Sc2SrSnO6 (space group R3) by DFT (PBEsol) -> volume 12.8 Å³ per atom
YPd (space group Cmcm), using the YNi cell parameters by HSE06 hybrid DFT (remark: doubtful: it relaxed to a cell whose proportions differ from the given one's by over 8%) -> density of states within about 0.2 eV of the Fermi level 0.524 states/eV per atom, mean Fermi velocity 5.545 10⁵ m/s
Au3VTe4 (space group P-43m), using the Ag3VTe4 cell parameters by HSE06 hybrid DFT -> mean distance to the nearest neighbour 2.650 Å, mean distance from the Au site to its 4 nearest neighbours 2.747 Å
Lu2C3N6 (space group R-3c), -0.8% strain applied along the [1-100] axis by r2SCAN meta-GGA -> lattice constant c 29.48 Å, density 4.684 g/cm³, mean distance to the nearest neighbour 1.413 Å, shortest distance from N to its first shell of neighbours 1.221 Å, longest distance from N to its first shell of neighbours 1.221 Å, mean transverse strain 0.264 % [experiment: unstrained Lu2C3N6 (R-3c): a = 6.267, c = 29.367 Å (293 K, diffraction)]
Cu2CaCl4 (space group P-42m) by PBEsol0 -> computed smallest direct gap 4.065 eV
AgPdH3 (space group P63/mmc) by MACE-MPA-0 (machine-learned potential) -> lowest optical phonon at the zone centre (negative if imaginary) -552.4 cm⁻¹
Ba4Sr2ZrO8 (space group I4/mmm) by SOGGA -> mean electron mass 0.62 electron masses
B20 PtAl (space group P213), +1.2% uniaxial strain along [111] by DFT (PBEsol) -> volume 14.5 Å³ per atom
YCoAl5 (space group P4/mmm) by r2SCAN meta-GGA -> density 3.933 g/cm³, mean distance to the nearest neighbour 2.595 Å, lattice constant a 4.180 Å, lattice constant c 6.834 Å, mean distance from the Y site to its 12 nearest neighbours 2.978 Å
rock-salt strontium oxide (space group Fm-3m) by r2SCAN+D3(BJ) -> volume 17.0 Å³ per atom [experiment: volume 17.19 Å³/atom (298 K, diffraction)]
Ti4Ru3In (space group P4/mmm) by DFT (PBEsol) -> resistivity at 300 K 32.5 μΩ cm
NbWS3Se (space group P3m1) by HSE06+D3(BJ) -> volume 18.0 Å³ per atom
Cs2SnBrCl3I2 (space group Fmm2) by r2SCAN meta-GGA -> density 4.024 g/cm³, mean distance to the nearest neighbour 2.885 Å, lattice constant a 10.55 Å, lattice constant b 11.29 Å, lattice constant c 11.43 Å, mean distance from Br to its nearest neighbour 2.643 Å
YPdAs (space group F-43m) by PET-OMAD-S+D3(BJ) (machine-learned potential) -> lowest optical phonon at the zone centre (negative if imaginary) 163.4 cm⁻¹, mean lattice thermal conductivity at 300 K 6.192 W/(m K), mean lattice thermal conductivity at 300 K with a single isotope of each element 6.243 W/(m K)
Pb3SnO6 (space group R-3), -1% strain applied along the [11-20] axis by RS-DDH -> computed smallest direct gap 2.581 eV
Pb2Ge3C (space group Cm), using the Sn2Ge3C cell parameters by GAM -> density of states within about 0.2 eV of the Fermi level 0.135 states/eV per atom
scandium monotelluride (space group P63/mmc), (0001)-plane biaxial strain: +0.8% by TM -> density of states within about 0.2 eV of the Fermi level 0.539 states/eV per atom, energy relative to the unstrained cell 0.414 meV/atom, mean in-plane stress, positive in tension 0.476 GPa
Pb2CdS3 (space group Immm), (001)-plane biaxial strain: +1.5% by r2SCAN meta-GGA (remark: without LO-TO splitting) -> top optical phonon 233 cm⁻¹
B4P2AsSb (space group P-4m2) by GFN1-xTB (tight binding) -> volume 13.3 Å³ per atom
Lu4NO3 (space group Pm-3m) by r2SCAN meta-GGA -> density of states within about 0.2 eV of the Fermi level 0.274 states/eV per atom
magnesium orthosilicate (space group Cmc21) by PBE0 -> computed smallest direct gap 7.544 eV [experiment: Mg2SiO4 (forsterite, Pnma): band gap 8.7 eV (300 K, normal-incidence specular reflectance)]
BeMg4SSe4 (space group R3m) by DD-r2SCANH -> computed band gap 4.51 eV
tetragonal PbTiO3 (space group P4mm), +1% biaxial strain in the (110) plane by DFT (PBEsol) -> volume 12.9 Å³ per atom [experiment: unstrained PbTiO3 (P4mm): volume 12.62 Å³/atom (298 K, diffraction)]
rock-salt calcium selenide (space group Fm-3m), under uniaxial strain of +1.5% in the [111] direction, other dimensions fixed by HSE06 hybrid DFT -> computed band gap 3.04 eV [experiment: unstrained CaSe (Fm-3m): band gap 3.85 eV]